Simulation summary

PBE+D2 gives a 2D sheet of manganese(II) iodide (remark: not the ground state) a net magnetic moment μ of 1.7 μ_B/atom. PBE+D3(BJ) predicts that VSeTe (P3m1) has a net magnetic moment μ of 0.3 μ_B/atom. LAK predicts that tetragonal SnRuSr2O6 (P4/mbm, tetragonal) has a net magnetic moment μ of 0.2 μ_B/atom. PBEsol predicts that MnFe$_2$Co$_3$Ni$_6$ (Pmm2) has a net magnetic moment μ of 1.4 μ_B/atom. r²SCAN predicts that LaYFe$_2$O$_6$ (P$\bar{3}$m1) (remark: not the ground state) has a net magnetic moment μ of 1.0 μ_B/atom. Experiment gives Na3CrP2O8 (C2/c) a saturation moment per atom of 0.2071 μB (powder, in a saturating field, 1.6 K, pulsed-field magnetisation scaled to SQUID data). PBE+U gives Na$_3$CrP$_2$O$_8$ (C2/c) a net magnetic moment μ of 0.2 μ_B/atom. LDA predicts that Ba$_2$OsAlO$_6$ (Fm$\bar{3}$m) (remark: not the ground state) has a net magnetic moment μ of 0.1 μ_B/atom. LDA predicts that MnFe$_2$Ni$_3$ (P4/mmm) (-0.8% biaxial strain in the (001) plane) has a net magnetic moment μ of 0.9 μ_B/atom. AM05 predicts that Sb$_2$V$_2$P$_3$Cl$_3$ (Pmm2) has a net magnetic moment μ of 0.4 μ_B/atom. rev-vdW-DF2 predicts that MnHfO$_2$Br$_2$ (Pmm2) (+2.4% uniaxial strain along [010]) has a net magnetic moment μ of 0.0 μ_B/atom. In the lab, NaNiF3 (phase not stated) shows a saturation moment per atom of 0.0118 μB (in a saturating field, 77 K, weak ferromagnetic moment of canted antiferromagnet). PBEsol predicts that post-perovskite sodium nickel fluoride has a net magnetic moment μ of 0.4 μ_B/atom. PBE+U gives Eu$_4$PdGe$_{12}$ (I4/mmm) a net magnetic moment μ of 0.0 μ_B/atom.